According to SevenNet-0 (machine-learned potential), As3GaInSc (No. 156) has a lowest Γ-point phonon frequency excluding acoustic modes (imaginary reported as negative) of 42.94 1/cm. At the DFT-PBE level, GeHgMn2 (No. 47) shows an average DOS within approximately ±0.2 eV of the Fermi level of 0.723 states/eV per atom, a ⟨vF⟩ of 2.911 10⁵ m/s, a spin polarization around the Fermi energy of -27.42 % and a highest spin magnetic moment among all atomic sites of 2.971 μB. According to PET-OMAD-S (machine-learned potential), B3NP2 (No. 156) has a ΔEf of -0.3 eV/atom. According to PET-MAD-S 1.6 (machine-learned potential), an isolated sheet of ordered Sn0.5Ge0.5O2 (uniaxial Δa/a0 = -1.6%, with a the shortest lattice vector) has an E_strain of 3.082 meV atom⁻¹ and a uniaxial stress as force per unit width (positive for tension) of -2.363 N/m. According to DFT-PBEsol, Cu2GaVSe4 (I-4) has a ρ of 5.471 g/cm³, an average nearest-neighbour interatomic distance of 2.394 angstrom, an a of 5.538 angstrom, a cell length c of 11.15 angstrom and an avg. NN distance at the V site (4 neighbors) of 2.413 angstrom. According to PET-OMAD-S (machine-learned potential), zinc-blende Si0.5Ge0.5 (remark: without LO-TO splitting) has a highest phonon wavenumber at q = 0 (without LO–TO splitting) of 402 1/cm. In experiments on Si0.5Ge0.5 (diamond-type random alloy, Fd-3m), the highest zone-centre phonon is 490 cm⁻¹ (film, 300 K, Raman scattering). According to GFN1-xTB (tight binding), AsGaInP (No. 156) (under 3 GPa) (remark: without LO-TO splitting) has a highest phonon wavenumber at q = 0 (without LO–TO splitting) of 341 1/cm. At the DFT-PBEsol level, Ga2HgS4 (No. 1) shows a CBM effective mass of 0.18 m0. According to DFT-PBE, O2PbSTi (No. 25) (under 6 GPa) has a calculated lowest direct bandgap of 0.591 eV. At the DFT-PBEsol level, cubic Ge2In2O7 shows an orientationally averaged effective hole mass (harmonic average) of 1.813 m0. At the GW (G0W0 from PBE) level, C5Si3Ti2 (No. 156) (uniaxially strained by +2.4% along [1-100]) shows a calculated lowest direct bandgap of 1.572 eV. At the PET-OMAD-S (machine-learned potential) level, Ge3HMg5 (No. 140) shows a B0 of 57 GPa. According to mBJ, spinel MgGa2O4 (Fd-3m) (-3% biaxial strain in the (001) plane, other dimensions held) (remark: doubtful) has an orientationally averaged effective hole mass (harmonic average) of 1.605 m0. According to HSE06@PBE, a sheet of GeSe has a calculated lowest direct bandgap of 1.265 eV. At the SevenNet-l3i5 (machine-learned potential) level, willemite-II Si3N4 (I-43d) (at 8 GPa) shows a V/N of 9 Å³/atom. Experiment gives Si3N4 (P63/m) at ambient pressure a volume of 10.39 Å³/atom (150 K, diffraction). At the DFT-PBE level, CoMnSn4 (No. 97) (+2.25% equibiaxial strain in (110)) (remark: doubtful) shows a V/N of 20 Å³/atom. At the SevenNet-0 (machine-learned potential) level, ordered Ga0.5Al0.5P (No. 115) (uniaxially strained by -1.5% along [100]) shows a V/N of 21 Å³/atom. According to DFT-PBEsol, AlMn2P2 (No. 65) has a net spin moment of 0.7 Bohr magnetons per atom. At the rev-vdW-DF2 level, 4H diamond (C) shows a Debye temperature (elastic) of 2220 K. Measurements on C (diamond, Fd-3m) find a Debye temperature of 1860 K (approximate value). According to DFT-PBE, CIrMn3 (No. 115) (with the lattice vectors of Mn3IrN) has an average nearest-neighbour interatomic distance of 2.075 angstrom and an avg. NN distance at the C site (6 neighbors) of 1.934 angstrom. According to DFT-r2SCAN, AlNbO4 (Pbcn) (-1.2% biaxial strain in the (001) plane) has a maximum distance from Nb to its first-shell neighbors of 2.080 angstrom and a lattice strain perpendicular to the (001) planes of 1.037 %. According to PBE+U, CuO8Rh4Zn (No. 216) (-2.4% equibiaxial strain in (111)) has a V/N of 11 Å³/atom. At the PET-OMat-S (machine-learned potential) level, NbMnC (I-4m2) shows a lowest Γ-point phonon frequency excluding acoustic modes (imaginary reported as negative) of 149.7 1/cm. At the rev-vdW-DF2 level, ordered W0.75Mo0.25Se2 (No. 25) (+3% equibiaxial strain in (010)) shows an a of 3.402 angstrom, a b of 12.90 angstrom, a cell length c of 5.893 angstrom, a ρ of 8.215 g/cm³, an average nearest-neighbour interatomic distance of 2.563 angstrom and a distance from selenium to the closest atom in its first coordination shell of 2.558 angstrom.